DFT results

At the DFT (r2SCAN) level, AgPd5Al (P1) shows an average volume per atom of 15 Å³/atom.
At the DFT (PBEsol) level, plutonium bismuth antimonide (Pu4BiSb3) (Pm-3m) shows an average volume per atom of 30 Å³/atom.
According to SevenNet-0 (machine-learned potential), Ge5Si3C2 (Imm2) (remark: doubtful: it relaxed to a cell whose proportions differ from the given one's by over 8%) has an average volume per atom of 17 Å³/atom.
At the DFT (r2SCAN) level, ZnHg4SeTe4 (P1) shows an average volume per atom of 33 Å³/atom.
According to PET-OMat-S (machine-learned potential), KGeNO (Pca21) has an average volume per atom of 16 Å³/atom.
At the EAM (force field) level, the W-Al compound W2Al (P-3m1) shows an average volume per atom of 17 Å³/atom.
According to DFT (r2SCAN), the Sr-Pt-Al compound SrPtAl6 (P4/mmm) has an average volume per atom of 20 Å³/atom.
According to DFT (r2SCAN), Sc2Co3CuAu3 (Cm) has an average volume per atom of 15 Å³/atom.
At the DFT (PBEsol) level, barium calcium indium antimonide (Ba2CaIn2Sb4) (C2/m) shows an average volume per atom of 32 Å³/atom.
At the DFT (PBEsol) level, the Ti-Co-Ni compound TiCo4Ni4 (I4/mmm) shows an average volume per atom of 11 Å³/atom.
At the DFT (PBEsol) level, Na5HCl2F2 (C2/m) shows an average volume per atom of 17 Å³/atom.
At the r²SCAN+D3(BJ) level, CaGeSeO6 (P312) shows an average volume per atom of 11 Å³/atom.
According to PET-MAD-S 1.6 (machine-learned potential), Rb2TaF2Br4 (C2/m) has an average volume per atom of 30 Å³/atom.
According to EAM (force field), the Ag-Al compound AgAl (C2/m) (remark: doubtful: it relaxed to a cell whose proportions differ from the given one's by over 8%) has an average volume per atom of 17 Å³/atom. Measurements on AgAl (R-3m) find a volume of 17.18 Å³/atom (diffraction).
At the DFT (PBEsol) level, LiCd2GaS4 (I-42m) shows an average volume per atom of 22 Å³/atom.
According to DFT (r2SCAN), TiNbAl6 (P4/mmm) has an average volume per atom of 16 Å³/atom.
At the EAM (force field) level, L12 TiNi3 (Pm-3m) shows an average volume per atom of 12 Å³/atom. Experiment gives TiNi3 (P63/mmc) a volume of 11.67 Å³/atom (diffraction).
At the DFT (PBEsol) level, Ag4Sr3BaAs2Sb2 (Cm) shows an average volume per atom of 27 Å³/atom.
At the hybrid DFT (HSE06) level, lanthanum aluminum oxide (LaAl3O6) (C2/c) shows an average volume per atom of 13 Å³/atom.
According to r²SCAN+SOC, calcium indium nitride (Ca3InN3) (P63/m) has an average volume per atom of 17 Å³/atom.
At the PET-OMAD-S (machine-learned potential) level, Sn3GeTe4 (P4/mmm) shows an average volume per atom of 30 Å³/atom.
According to PET-OMat-S (machine-learned potential), the Pd-Cu-Ga compound Pd4Cu3Ga2 (P-3m1) has an average volume per atom of 14 Å³/atom.
According to PET-OMat-S (machine-learned potential), the Ta-Nb-Mo-Mn compound TaNbMoMn (P4mm) has an average volume per atom of 16 Å³/atom.
According to PET-OMat-S (machine-learned potential), TaNb5Ga2N2 (Amm2) has an average volume per atom of 15 Å³/atom.
According to hybrid DFT (HSE06), TiBi (P213) has an average volume per atom of 21 Å³/atom.
At the DFT (PBEsol) level, LaAg4Al2 (I4/mmm) shows an average volume per atom of 19 Å³/atom.
At the DFT (r2SCAN) level, SrCuGe (P-6m2) shows an average volume per atom of 23 Å³/atom.
At the DFT (PBEsol) level, Ba2CN2BrI (P1) (remark: doubtful: it relaxed to a cell whose proportions differ from the given one's by over 8%) shows an average volume per atom of 28 Å³/atom.
At the DFT (r2SCAN) level, scandium gold silicide (ScAu2Si) (Cmcm) shows an average volume per atom of 18 Å³/atom.
At the hybrid DFT (HSE06) level, indium aluminum arsenide (In5AlAs6) (R3) shows an average volume per atom of 27 Å³/atom.
According to DFT (PBEsol), La2YNi (P4mm) has an average volume per atom of 27 Å³/atom.
At the DFT (r2SCAN) level, the V-Sn compound V8Sn (I4/mmm) shows an average volume per atom of 14 Å³/atom.